Calculated properties

MgB2C2 (Pnnm), at 15 GPa by HSE => calculated smallest valence-to-conduction band gap at the same k-point 2.602 eV
ThCd2S4 (No. 65) by HSE => calculated smallest valence-to-conduction band gap at the same k-point 1.189 eV
ReSTe (No. 216) by vdW-DF-C09 (remark: doubtful: the gap is so narrow that the bands may be crossed or inverted) => calculated smallest valence-to-conduction band gap at the same k-point 0.668 eV
Ag2SrBaS2Se (No. 8) by GGA-PBEsol => calculated smallest valence-to-conduction band gap at the same k-point 1.038 eV
Sr2PtSe (R-3m) by evGW0@r2SCAN => calculated smallest valence-to-conduction band gap at the same k-point 2.054 eV
ordered Ga0.75Al0.25P0.25As0.75 (No. 160) by B3PW91 => calculated smallest valence-to-conduction band gap at the same k-point 2.102 eV
CaPtSe6 (P-1), on the lattice of BaPtSe6 by HSE => calculated smallest valence-to-conduction band gap at the same k-point 1.571 eV
ordered Sc0.25In0.5Al0.25N (No. 65), under 4.5 GPa pressure by HSE => calculated smallest valence-to-conduction band gap at the same k-point 2.396 eV
TiSn4S4Se6 (No. 156), +1.5% (0001) biaxial strain by vdW-DF3-opt1 => calculated smallest valence-to-conduction band gap at the same k-point 0.321 eV
InSbO3 (R3m), at 1.5 GPa by DD-PBE0 => calculated smallest valence-to-conduction band gap at the same k-point 5.636 eV
Nb2Ba2O7 (No. 12) by CAM-B3LYP => calculated smallest valence-to-conduction band gap at the same k-point 8.764 eV
wurtzite indium phosphide (No. 186), +1% [1-100] uniaxial strain by B3PW91 => calculated smallest valence-to-conduction band gap at the same k-point 1.586 eV; vs experimental value: InP (P63mc): band gap = 1.42 eV (nanostructure, 300 K, photoluminescence)
KBC (No. 187) by HSE => calculated smallest valence-to-conduction band gap at the same k-point 1.603 eV
ordered Ga0.25Al0.75P (No. 156) by TASK => calculated smallest valence-to-conduction band gap at the same k-point 3.001 eV
ordered Na0.5Li0.5AuF4 (No. 12), +3.6% (001) biaxial strain by r²SCAN => calculated smallest valence-to-conduction band gap at the same k-point 2.759 eV
CdCu2SiSe2Te2 (No. 5) by HISS+SOC => calculated smallest valence-to-conduction band gap at the same k-point 1.699 eV, m_h* (harmonic average over directions) 0.258 m₀